| Compound | Symmetry | System | Functional | Remark | Result | observed |
|---|---|---|---|---|---|---|
| SnGe5 | P3m1 | - | PBE | - | volume 26.0 Å³ per atom | - |
| cubic FeNi$_{2}$Pt | Fm-3m | - | LDA | doubtful | calculated band gap 0.00 eV | - |
| rhombohedral ordered MgS$_{0.2}$Te$_{0.8}$ | R3m | - | PBE | - | calculated band gap 1.83 eV | - |
| MoS$_{5}$SeW$_{2}$ | - | freestanding sheet | PBE | doubtful | electron affinity 3.82 eV | - |
| orthorhombic GeMoSiZr | Pmmm | at a pressure of 3 GPa | r2SCAN | - | volume 16.3 Å³ per atom | - |
| orthorhombic O$_{7}$TaY$_{3}$ | Cmme | - | HSE06@PBE | - | calculated smallest direct gap 3.689 eV | - |
| MnNi4Co5 | P3m1 | -1.5% uniaxial strain along [1-100] | MEAM (force field) | - | energy relative to the unstrained cell 1.910 meV/atom; uniaxial stress, positive in tension -3.689 GPa | - |
| C15 CaIr$_{2}$ | - | - | PET-OMat-S (machine-learned potential) | - | formation energy -0.46 eV per atom | - |
| monoclinic AuIn$_{3}$ | C2/m | - | PBEsol | - | volume 23.6 Å³ per atom | - |
| orthorhombic MoS$_{5}$Ti | Pmn2$_{1}$ | at a pressure of 3 GPa | PBEsol | - | density of states within about 0.4 eV of the Fermi level 0.575 states/eV per atom | - |
| trigonal MoN$_{2}$Zr | P-3m1 | - | SCAN | doubtful | density of states within about 0.2 eV of the Fermi level 0.298 states/eV per atom | - |
| Sn2PbSi5 | Cmm2 | +2% biaxial strain in the (001) plane, other dimensions held | r2SCAN | - | calculated band gap 0.00 eV | - |
| HfZr3O8 | P2 | - | PBE | doubtful | hole mass (harmonic mean over directions) 2.707 m_e | - |
| Y2GaAlO6 | Cm | - | PBE | doubtful: it includes the strain energy of another functional's geometry | formation energy -2.86 eV per atom | - |
| cubic magnesia | F-43m | - | PBEsol | - | calculated band gap 3.38 eV | MgO (rock salt, Fm-3m): band gap = 7.83 eV |
| HfWTi2O8 | Pm | - | vdW-DF-C09 | - | volume 11.1 Å³ per atom | - |
| hexagonal potassium chloride | P6$_{3}$/mmc | - | r2SCAN | doubtful: it includes the strain energy of another functional's geometry | energy relative to the rocksalt structure 65.54 meV/atom | - |
| orthorhombic F$_{4}$MgMn | Cmmm | - | PET-OMat-S (machine-learned potential) | without LO-TO splitting | highest zone-center phonon 473 cm⁻¹ | - |
| cubic HgY | Pm-3m | - | LAK | - | density of states within about 0.2 eV of the Fermi level 0.714 states/eV per atom; mean Fermi velocity 5.366 10⁵ m/s | - |
| monoclinic Mo$_{2}$S$_{3}$Se$_{5}$W$_{2}$ | Cm | (100) plane strained biaxially by -1% | r2SCAN+D3(BJ) | doubtful | electron effective mass 0.54 electron masses | - |
| tetragonal ordered In$_{0.25}$Ga$_{0.75}$P | P-4m2 | - | PBEsol | doubtful | static dielectric constant 13.4 | - |
| trigonal ordered GaSe$_{0.5}$S$_{0.5}$ | P3m1 | (0001) plane strained biaxially by -3% | r2SCAN+rVV10 | - | hole mass (harmonic mean over directions) 0.391 m_e | - |
| Pb3Ti2SnO9 | P4mm | - | r2SCAN | - | calculated smallest direct gap 2.458 eV | - |
| LuZrNO2 | Pmma | - | PBEsol | - | formation energy -2.42 eV per atom | - |
| rhombohedral AlInO$_{6}$Zn$_{3}$ | R3m | under uniaxial strain of +2% in the [0001] direction | r2SCAN | - | lowest optical phonon at the zone centre (negative if imaginary) 55.85 cm⁻¹ | - |
| orthorhombic AlGaInSb$_{3}$ | Imm2 | (100) plane strained biaxially by +1% | PBEsol | - | lattice constant a 4.407 Å; lattice constant b 4.486 Å; lattice constant c 18.89 Å; density 5.131 g/cm³; mean distance to the nearest neighbour 2.701 Å; shortest distance from Al to its first shell of neighbours 2.685 Å | - |
| Ti2CS2 | I4/mmm | at 6 GPa | PBE+D3(BJ) | - | change in volume -10.15 % | - |
| rhombohedral CdMnSe$_{2}$ | R3m | - | WC | - | largest spin moment on one atom 4.284 μB | - |
| trigonal N$_{4}$NbTa$_{2}$V | P3m1 | - | PBE | - | density 9.299 g/cm³; mean distance to the nearest neighbour 1.947 Å; lattice constant a 3.133 Å; lattice constant c 11.80 Å; mean distance from the V site to its 4 nearest neighbours 1.918 Å | - |
| orthorhombic ordered Ge$_{0.25}$Sn$_{0.75}$C | Pmm2 | - | rev-vdW-DF2 | - | density of states within about 0.2 eV of the Fermi level 0.286 states/eV per atom | - |
| monoclinic BiSbTe$_{3}$ | P2/m | uniaxial strain ∥ [010]: +3%, transverse dimensions constant | PBE+D3 | doubtful | energy relative to the unstrained cell 6.192 meV/atom | - |
| rhombohedral CdHgSSe | R3m | (0001) plane strained biaxially by -3% | PET-OMAD-S (machine-learned potential) | - | energy relative to the unstrained cell 13.45 meV/atom; mean in-plane stress, positive in tension -2.723 GPa | - |